Computed values

Within HSE06, Cd$_2$Ta$_3$O$_8$ (C2/m) is found to have a computed band gap of 0.00 eV. Hf$_2$Pt$_2$S$_3$Se$_5$ (P3m1) was studied in r²SCAN+rVV10, where its computed band gap equals 0.45 eV. Within HSE06+D3(BJ), aluminium oxybromide (AlOBr) (Pmmn) is found to have a volume of 16.0 Å³/atom. Within PET-OMat-S (machine-learned potential), Ag$_3$In$_2$ (P-3m1) is found to have a lowest optical phonon at the zone centre (negative if imaginary) of 48.74 cm⁻¹. Within rVV10, Sc$_2$SeTe$_2$ (R-3m) is found to have an energy of formation of -1.31 eV/atom. Within PBEsol, NaLi$_2$CrO$_4$ (I-42m) is found to have a density of states within about 0.2 eV of the Fermi level of 0.527 states/eV per atom, a spin polarisation near the Fermi level of 100 % and a largest spin moment on one atom of 0.905 μB. Within GFN1-xTB (tight binding), 3R-NbS2 (R3m) (at 1 GPa) (remark: doubtful: it relaxed to a cell whose proportions differ from the given one's by over 8%) is found to have a volume of 15.6 Å³/atom. CuPt-ordered Ga$_2$PAs (at 2 GPa) was studied in PBEsol, where its mean electron mass equals 0.12 m_e. plutonium(III) oxysulfide (Pu$_2$O$_2$S) (P-3m1) ([0001] axis strained by +2.4%, remaining dimensions unchanged) was studied in optPBE-vdW, where its lowest optical phonon at the zone centre (negative if imaginary) equals 74.69 cm⁻¹. iron thioindate (FeIn$_2$S$_4$) (I-4) (ε$_{biax}$ = -1% in the (110) plane) was studied in PET-OMat-S (machine-learned potential), where its energy relative to the unstrained cell equals 1.035 meV/atom and its mean in-plane stress, positive in tension equals -0.699 GPa. Within HSE06, sodium uranate(V) (NaUO$_3$) (Pm-3m) is found to have a mean electron mass of 1.27 m_e. Na$_2$NiPbO$_4$ (P2/m) was studied in CHGNet 0.3.0 (machine-learned potential), where its bulk modulus equals 79 GPa. Within HSE06, CuBS$_2$ (I-42d) is found to have a lattice constant a of 5.025 Å, a lattice constant c of 8.948 Å, a density of 4.071 g/cm³, a mean distance to the nearest neighbour of 2.025 Å, a shortest distance from S to its first shell of neighbours of 1.938 Å and a longest distance from S to its first shell of neighbours of 1.938 Å. When CuBS2 (I-42d) is measured, a = 5.044, c = 8.947 Å (powder X-ray diffraction). FeTe$_3$ (P2$_1$/m) was studied in rev-vdW-DF2, where its volume equals 24.7 Å³/atom. Zr3TaGe2 (P-3m1) was studied in PET-OMat-S (machine-learned potential), where its volume equals 19.0 Å³/atom. Within r²SCAN+rVV10, ScZrFeGe$_2$ (C2/m) is found to have an energy of formation of -0.65 eV/atom.